WC predicts that VNi2 (I4/mmm) has a calculated band-gap energy of 0.00 eV.
r2SCAN meta-GGA gives K2TaBiO6 (#225) a calculated band-gap energy of 1.14 eV.
GGA-PBEsol gives Ag11CuSn4 (Fmm2) (+1.5% biaxial strain in the (010) plane) a calculated band-gap energy of 0.00 eV.
rev-vdW-DF2 gives YScNb2O8 (#3) a calculated band-gap energy of 3.33 eV.
GGA-PBEsol gives cubic SrTiO3 (#221) (uniaxially strained by -1% along [110]) a calculated band-gap energy of 1.78 eV. Experiment gives unstrained SrTiO3 (Pm-3m) a band gap of 3.2 eV (powder, photoelectrochemical photocurrent spectrum).
GW (G0W0 from PBE) gives PbSiC2 (#156) ((10-10) plane strained biaxially by -1%) a calculated band-gap energy of 1.20 eV.
DFT-LDA predicts that InNbP2I2 (P2/m) has a calculated band-gap energy of 0.00 eV.
HSE06 hybrid DFT predicts that In4Sb3P (P-43m) has a calculated band-gap energy of 0.00 eV.
HSE06@PBE gives LiSbO3 (#148) a calculated band-gap energy of 4.50 eV.
PBE0@PBE predicts that Li2NbBiO6 (#146) ((0001) plane strained biaxially by -2%) has a calculated band-gap energy of 3.69 eV.
GGA-PBEsol gives Mo2SSe3 (#156) a calculated band-gap energy of 0.62 eV.
HSE06 hybrid DFT gives Sc2AlN3 (#71) a calculated band-gap energy of 1.55 eV.
vdW-DF2 gives CdHgCl2Br2 (P21/m) (-0.8% uniaxial strain along [010]) a calculated band-gap energy of 2.21 eV.
HSE06@PBE gives AlGa5N6 (P-6m2) a calculated band-gap energy of 2.56 eV.
HSE06@PBE gives MgCdSe2 (Pmn21) a calculated band-gap energy of 2.27 eV.
GW (G0W0 from PBE) predicts that cubic HfO2 (#225) has a calculated band-gap energy of 5.26 eV. In the lab, HfO2 (phase not stated) shows a band gap of 5.9 eV.
GGA-PBEsol gives VCr2MoN4 (#25) a calculated band-gap energy of 0.00 eV.
GGA-PBE gives Pb5Ge3O8 (#8) a calculated band-gap energy of 0.75 eV.
GGA-PBEsol predicts that Ga2AlAs3 (#44) ((001) plane strained biaxially by -2%) has a calculated band-gap energy of 0.97 eV.
HSE06 hybrid DFT gives spinel Y2CdSe4 (#227) a calculated band-gap energy of 1.52 eV.
PBE+D3(BJ) predicts that WMoSTe2Se (#31) (+3.6% biaxial strain parallel to (010), zero out-of-plane strain) has a calculated band-gap energy of 0.31 eV.
GGA-PBEsol predicts that vacancy-ordered double perovskite K2TiCl6 (uniaxially strained by -0.8% along [110]) has a calculated band-gap energy of 2.01 eV.
GGA-PBE gives Sn2CTe6 (#21) (P = 2 GPa) a calculated band-gap energy of 0.00 eV.
r²SCAN+rVV10 predicts that Th2Au (I4/mcm) has a calculated band-gap energy of 0.00 eV. As measured, it has a band gap of 0 eV (a metal, no gap).